Simulation summary

[DFT-LDA] Al₂NiCo (110) surface [P4/mmm], 5.9 Å thick: work function = 5.02 eV
[GGA-PBEsol] Hf2TiZrSe7Te, sheet: work function = 5.16 eV
[DFT-LDA] Zn₂NCl [R3m], ultrathin sheet, layer count 3 (remark: doubtful): work function = 3.96 eV
[GGA-PBEsol] orthorhombic NiGe [Pnma], (010) surface, 5.1 Å film: work function = 4.56 eV
[DFT-LDA] NbWS4 [Cm], sheet, 2 layers: work function = 6.21 eV
[GGA-PBEsol] NbWO₄ (010) surface [Cmmm], 10.6 Å thick: work function = 4.66 eV
[GGA-PBE] titanium diselenide, ultrathin sheet: work function = 5.33 eV
[GGA-PBEsol] cadmium selenide (110) surface [Fm-3m], 9.9 Å thick: work function = 4.92 eV
[WC] BaMgSi [P4/nmm], (100) surface, 9.2 Å film: work function = 2.52 eV
[GGA-PBEsol] Zr₃CN₂ (010) surface [Immm], 9.3 Å thick: work function = 2.63 eV
[DFT-LDA] Ni3In2Sb2 [C2/m], (001) surface, 9.9 Å film: work function = 4.09 eV
[GGA-PBEsol] fcc rhodium metal (110) surface, 8.0 Å thick: work function = 4.59 eV; vs experiment: work function 4.8 eV ((110) face)
[r2SCAN meta-GGA] CdPtHf₄ (100) surface [C2/m], 16.9 Å thick: work function = 4.20 eV
[optB88-vdW] GeAlAsSe (110) surface [P4/mmm], 10.9 Å thick: work function = 4.35 eV
[GGA-PBE] TiRuNiAl [P4mm], (110) surface, 4.3 Å film: work function = 4.64 eV
[BLYP] NbTiO₄ (100) surface [I-4m2], 5.9 Å thick: work function = 3.20 eV